{"formula": "Al3As3Ga5P5", "sg": "No. 6", "case": "oxygen at the phosphorus position (OP) (site 5 of 5), 1 of 10 replaced", "xc": "BEEF-vdW", "remark": "doubtful: the moment doesn't fit the electron count, so bands are partly filled on this k-mesh", "net spin moment of the cell [μB]": 0.873, "largest spin moment on one atom [μB]": 0.212}
{"formula": "MnPt5Ni6", "sg": "Cmmm", "xc": "PET-OMat-S (machine-learned potential)", "volume [Å³ per atom]": 13.1}
{"formula": "MoSiTi", "sg": "No. 62", "case": "(001)-oriented surface, slab thickness = 12.0 Å", "xc": "PBEsol+DMFT", "largest lasting moment of a d shell in the paramagnet [μB]": 0.166, "largest instantaneous moment of a d shell [μB]": 1.774, "mass enhancement of the quasiparticles": 1.141}
{"formula": "rutile-type O2Ru", "xc": "HSE06", "density of states within about 0.4 eV of the Fermi level [states/eV per atom]": 0.224}
{"formula": "Ge2La3PdSn3", "sg": "No. 189", "xc": "PET-MAD-S 1.6 (machine-learned potential)", "volume [Å³ per atom]": 25.3}
{"formula": "TaTi2", "sg": "No. 11", "xc": "PBEsol", "density of states within about 0.4 eV of the Fermi level [states/eV per atom]": 1.466}
{"formula": "tetragonal Heusler FeRh2Sn", "case": "(100)-oriented surface, slab thickness = 4.1 Å", "xc": "HSE06", "remark": "doubtful: it includes the strain energy of another functional's geometry", "surface energy [J/m²]": 1.85}
{"formula": "Cd2O4Sn", "sg": "No. 12", "measured": "Cd2O4Sn (Pbam): volume = 12.51 Å³/atom (diffraction)", "xc": "HSE06", "volume [Å³ per atom]": 13.6}